r2SCAN meta-GGA run on LiSrSb in P4/nmm finished: V/N = 27.9 Å³/atom; vs expt.: LiSrSb (Pnma): volume = 27.29 Å³/atom (diffraction)
DFT (PBEsol) run on YAg2Al2 in P4/nmm, (110) surface, 6.4 Å film finished: surface energy = 1.40 J m-2
SG4 run on MgLaSn in P6_3/mmc, Al on the Sn site, 1 in 12 finished: density of states N(E) averaged over approximately EF ± 0.4 eV = 0.414 states/eV per atom
DFT (PBEsol) run on Ba3Bi4O12 in Im-3 finished: density of states N(E) averaged over approximately EF ± 0.4 eV = 0.086 states/eV per atom
AM05 run on double perovskite La2FeCoO6 in R-3 finished: largest on-site spin moment = 3.474 Bohr magnetons
DFT (PBEsol) run on Mn7P4 in P-6m2 finished: V/N = 11.4 Å³/atom
HSE06 hybrid DFT run on Cd2ZnTe3 in C2, (100) surface, 6.7 Å film finished: theoretical direct band gap = 2.356 eV
vdW-DF2 run on HfMoGe in Pnma, (100) surface, 10.4 Å film finished: vacuum work function = 3.03 eV
HSE06 hybrid DFT run on Pt2PdGe4 in R-3m, (11-20) surface, 7.9 Å film finished: density of states N(E) averaged over approximately EF ± 0.2 eV = 0.298 states/eV per atom
r2SCAN meta-GGA run on In3Ga2Sb5 in Cm, neutral O interstitial, 30-atom cell finished: maximum atomic displacement in the host lattice = 0.511 Å
DFT-LDA run on NbF4 in I4/mmm, two-dimensional structure, 1 layer finished: vacuum work function = 5.37 eV
DFT-LDA run on LaCuS2 in P3m1 finished: theoretical direct band gap = 1.685 eV
HISS+SOC run on Al5P2AsSb2 in Imm2, (100) surface, 6.1 Å film finished: theoretical direct band gap = 1.047 eV
PET-OMAD-S (machine-learned potential) run on ReAl12 in Im-3 finished: V/N = 16.1 Å³/atom
LAK run on B-Ta2O5 in C2/c (remark: doubtful: it includes the strain energy of another functional's geometry) finished: heat of formation = -3.22 eV/atom; vs expt.: Ta2O5 (phase not stated): formation enthalpy = -2050 kJ/mol (293 K)
HSE06 hybrid DFT run on Cu2InAlO4 in Pmma, neutral interstitial In, 32-atom cell finished: theoretical maximum gap around the Fermi energy = 0.566 eV, theoretical HOMO-LUMO gap = 0.000 eV
DFT (PBEsol) run on MgSn2O5 in Cmc21, neutral Sn vacancy (site 2 of 2), 32-atom cell, from the pure elements (remark: doubtful: the cell isn't fully relaxed) finished: E_form = 7.89 eV
r2SCAN meta-GGA run on HfZrCoAs in P21/m finished: theoretical bandgap energy = 0.00 eV
r2SCAN meta-GGA run on NbV4Fe5 in P4/mmm, (110) surface, 7.9 Å film (remark: doubtful) finished: density of states N(E) averaged over approximately EF ± 0.2 eV = 0.969 states/eV per atom, spin polarization ratio near the Fermi energy = -15.04 %, largest on-site spin moment = 2.722 Bohr magnetons
HISS run on Nb4AgSnC2 in P-6m2, (11-20) surface, 4.8 Å film finished: theoretical bandgap energy = 0.00 eV
r2SCAN meta-GGA run on Ru5PdGa5Pb in P1, far pair (remark: doubtful: the cell, or its vacuum, may be too small for this result) finished: pair interaction energy E_int (negative values indicate attraction) = -0.056 eV
HSE06 hybrid DFT run on YPt2Sn in P6_3/mmc finished: theoretical bandgap energy = 0.00 eV
DFT (PBEsol) run on ordered InP0.25As0.75 in Pmn2_1, (100) surface, 6.4 Å film finished: electron affinity (EA) = 4.57 eV
DFT (PBEsol) run on CrHfCN in P4/mmm, Pb substituting for Hf, 1 in 8 finished: density of states N(E) averaged over approximately EF ± 0.4 eV = 0.393 states/eV per atom, total spin moment ms of the cell = 0.000 Bohr magnetons, largest on-site spin moment = 2.218 Bohr magnetons